First-principles data

Compound, Space group, System, Method, Remark, Result, observed
Hf5GaSn3, P63/mcm, -, r2SCAN meta-GGA, -, lattice constant a 8.601 Å; unit-cell parameter c 5.804 Å, "a = 8.556, c = 5.786 Å (single crystal, single-crystal X-ray diffraction)"
wurtzite ZnO with Ca on 8.33% of the cation sites, -, "(0001) film at -2% biaxial strain, one quasi-random Zn44Ca4O48 cell", DFT-LDA, not checked against measurements, a 3.166 Å; c lattice parameter 5.284 Å, -
"Mg-V codoped zincblende AlN with 4.17% and 2.08% of the cations replaced, respectively", -, "stress-free, one quasi-random Al45Mg2VN48 cell", DFT (PBEsol), not checked against measurements, a 4.392 Å, -
B2 LiTl, -, -, RPBE, -, lattice constant a 3.558 Å, "a = 3.431 Å (β-brass type, 300 K)"
"TiO2 in the rutile structure with Ti partially replaced by Ga and Sb (2 and 2, respectively, in 8 formula units)", -, "lowest arrangement found, stress-free, space group Cmmm, the ideal rutile cell's axes a ≤ b", DFT (PBEsol), not checked against measurements, lattice constant a 4.621 Å; b-axis lattice constant 4.621 Å; unit cell parameter c 2.988 Å; V per formula unit 31.91 Å3; maximum deviation from 90° of the angles between lattice vectors 0.1 deg, -
"AlN, layered hexagonal, buckling suppressed by constraint, cation-site dopants Ca (16.7%) and Ta (8.33%)", -, "stress-free, one quasi-random Al36Ca8Ta4N48 cell", DFT (PBEsol), not checked against measurements, a 3.447 Å; c lattice parameter 4.295 Å, -
halite-structured GaN with a cation-site Ca occupancy of 6.25% and compensating nitrogen vacancies making up 2.08% of the N sublattice, -, "stress-free, one quasi-random Ga45Ca3N47 cell", DFT (PBEsol), not checked against measurements, a 4.324 Å, -
MgO with the sodium chloride structure, -, "(001) film at 0% biaxial strain, space group Fm-3m, pseudocubic axes a ≤ b", DFT (PBEsol), not checked against measurements, lattice constant a 4.211 Å; b-axis lattice constant 4.211 Å; unit cell parameter c 4.211 Å; V per formula unit 18.66 Å3, -
zinc-blende Al0.75Sc0.25N co-doped with 2.08% Mg on the cation sublattice and 2.08% O on the anion sublattice, -, "stress-free, one quasi-random Al35Sc12MgN47O cell", r²SCAN+rVV10, not checked against measurements, a 4.494 Å, -
180° polarization domain wall on (11-20) in wurtzite-structure Al0.958B0.042N, -, "the armchair inversion boundary, one random arrangement of 240 sites", r²SCAN+rVV10, -, a-axis lattice parameter (single domain) 3.083 Å; single-domain lattice constant c 4.940 Å, -
BiZr, Cmcm, axes a < b < c, r2SCAN meta-GGA, -, lattice constant a 3.893 Å; b lattice parameter 10.838 Å; unit-cell parameter c 14.447 Å, "a = 3.858, b = 10.77, c = 14.325 Å (293 K, diffraction, on the paper's own axes)"
"Li-substituted wurtzite Zn0.67Mg0.33O, 8.33% on cation sites, with 4.17% of O sites vacant to compensate", -, "stress-free, one quasi-random Zn28Mg16Li4O46 cell", HSE06 hybrid DFT, not checked against measurements, a 3.268 Å; c lattice parameter 5.171 Å, -
wurtzite AlN with Zn on 16.7% of the cation sites and Hf on 16.7% of the cation sites, -, "stress-free, one quasi-random Al32Zn8Hf8N48 cell", r2SCAN meta-GGA, not checked against measurements, a 3.218 Å; c lattice parameter 5.067 Å, -
"Lu-doped layered hexagonal Al0.83Sc0.17N (12.5% of cation sites, layers held flat)", -, "stress-free, one quasi-random Al34Sc8Lu6N48 cell", DFT-LDA, not checked against measurements, a 3.414 Å; c lattice parameter 4.266 Å, -
P4Rh6Sc, P-6, -, r2SCAN meta-GGA, -, lattice constant a 6.950 Å; unit-cell parameter c 3.682 Å, -
PPd5Zn, P4/mmm, -, r2SCAN meta-GGA, -, lattice constant a 3.892 Å; unit-cell parameter c 6.804 Å, -